DFT results

| compound | symmetry | experimental value | method | volume per atom [Å^3/atom] |
|---|---|---|---|---|
| Cu2CdSnTe3S | Cm | - | r²SCAN+rVV10 | 27.3 |
| Ta2Mo2C3 | C2/m | - | DFT-r2SCAN | 11.9 |
| Rb11Ag3O5 | R3m | - | r²SCAN+rVV10 | 26.0 |
| RbK3Hg4Sb4Te10Se2 | P1 | - | DFT-r2SCAN | 35.8 |
| beta-TeO2 | Pbca | volume 15.36 Å³/atom (diffraction) | DFT-r2SCAN | 16.1 |
| Sc2AsS | P4/mmm | - | DFT-r2SCAN | 19.1 |
| CaCrP2O7 | Cc | CaCrP2O7 (P-1): volume 11.85 Å³/atom (diffraction) | r²SCAN+U | 12.3 |
| Li2MgSe2 | R3m | - | r²SCAN+rVV10 | 19.6 |
| Ba2CdNbO6 | I4/m | - | DFT-r2SCAN | 14.7 |
| ZrH3 | Pm-3n | - | DFT-r2SCAN | 7.1 |
| Sr4Ca2V5MoO18 | P4/mmm | - | DFT-r2SCAN | 11.4 |
| scandium nickel borocarbide | P4/mmm | - | DFT-r2SCAN | 10.1 |
| ZnGeSe3 | C222 | - | r²SCAN+rVV10 | 24.4 |
| CuAu3Ga4Al4 | P-43m | - | DFT-r2SCAN | 17.6 |
| GaAl2Si2As3 | P63mc | - | r²SCAN+rVV10 | 22.0 |
| Sb8Te9 | P-3m1 | Sb8Te9 (R-3m): volume 31.85 Å³/atom (293 K, diffraction) | rev-vdW-DF2 | 32.8 |
| BiMg2Sc3S8 | R-3m | - | DFT-r2SCAN | 22.7 |
| Ba2Ga2GeP2N8 | Pmn21 | - | r²SCAN+rVV10 | 13.5 |
| In18O19 | Imm2 | - | r²SCANh | 17.8 |
| LiFe2Rh3O8 | P4332 | - | r²SCAN+U | 10.6 |
| Ra5ThAu2Hg2 | P4/mmm | - | DFT-PBEsol | 37.6 |
| Sc17CO6N10 | C2/m | - | DFT-r2SCAN | 11.3 |
| HfTa3C4 | Pm-3m | - | DFT-r2SCAN | 11.4 |
| ReGe2 | C2/m | - | DFT-r2SCAN | 16.1 |
| Ga8Te7Se5 | P1 | - | r²SCAN+rVV10 | 28.7 |
| strontianite (strontium carbonate) | - | volume 12.84 Å³/atom (diffraction) | DFT-r2SCAN | 12.9 |
| Ca2MgPd3 | R-3m | - | DFT-r2SCAN | 19.6 |
| HoCoSi | Pnma | - | DFT-r2SCAN | 16.3 |
| Sc2ZnGa8 | P4/mmm | - | DFT-r2SCAN | 17.3 |
| O3-NaScO2 | R-3m | volume 11.77 Å³/atom (diffraction) | DFT-r2SCAN | 11.6 |
| KBa4Bi3O | I4/mcm | volume 37.22 Å³/atom (293 K, diffraction) | DFT-r2SCAN | 38.4 |
| LiBeN | P21/c | volume 8.58 Å³/atom (diffraction) | vdW-DF3-opt2 | 8.4 |